Simulation summary

LDA run on CdCl2 [R-3m] finished: calculated energy gap = 3.10 eV; vs experiment: band gap 6.4 eV (single crystal, near-normal-incidence reflectance)
PBE0@PBE run on LaYO3 [P3m1], (11-20) face, 5.7 Å film finished: calculated energy gap = 4.59 eV
HSE06@PBE run on Li2LuCl5 [I4/m], (1 0 0) face, 12.1 Å film finished: calculated energy gap = 4.99 eV
PBE+D3(BJ) run on InGaNAs, (11-20) film, about 8 Å thick (on the ordered crystal's own axes) finished: calculated energy gap = 0.52 eV
PBEsol run on ordered Hf0.75Zr0.25O2 [P1] finished: calculated energy gap = 3.81 eV
PBEsol run on GaAl3N4 [P3m1], (11-20) surface, 7.9 Å film finished: calculated energy gap = 2.34 eV; vs experiment: Al0.75Ga0.25N (alloy, wurtzite, P63mc): band gap 5.25 eV (film, 300 K, deep-UV photoluminescence)
PBE+D3(BJ) run on AuCuSn2 [Pnnm] finished: calculated energy gap = 0.00 eV
HSE06@PBE run on InSe [Pnnm], (0 0 1) face, 12.4 Å film finished: calculated energy gap = 1.66 eV; vs experiment: bulk InSe (rhombohedral, R3m): band gap 1.32 eV (indirect)
PBEsol run on Ni2InSb [Pmn21], (0 1 0) face, 12.2 Å film finished: calculated energy gap = 0.00 eV
r2SCANh run on Mg2Zn2S3Se [P3m1], (11-20) surface, 7.9 Å film finished: calculated energy gap = 3.77 eV
PBE run on α-MoO3 [Pnma], sheet, 2 layers finished: calculated energy gap = 1.58 eV; vs experiment: bulk MoO3 (Pnma): optical gap 3.1 eV (commercial sample, approximate, optical absorption edge)
PBEsol run on In2GaPAs2 [P3m1], (11-20) face, 6.3 Å film finished: calculated energy gap = 0.54 eV